Calculated properties

Crystal & Space group & System & observed & Method & Remark & Phonon contribution to the basal-plane electrical resistivity at 300 K [μΩ cm] & Phonon-limited resistivity along the c axis at 300 K [μΩ cm] & Electron-phonon interaction constant lambda & Electronic mean free path at T = 300 K [nm] \\
\hline
NbSiC2 & No. 156 & - & - & DFT-r2SCAN & doubtful & 155.2 & 124.8 & 2.225 & 0.982 \\
NaAlSi & P4/nmm & -1% biaxial strain in the (001) plane & unstrained NaAlSi (anti-PbFCl type, tetragonal, P4/nmm): resistivity = 900 μΩ cm (single crystal, in the basal plane, 300 K, four-terminal resistivity); unstrained NaAlSi (tetragonal anti-PbFCl type, P4/nmm): resistivity = 19700 μΩ cm (along c, 300 K, electrical transport) & DFT-PBEsol & doubtful & 72.91 & 1872 & 0.308 & 7.052 \\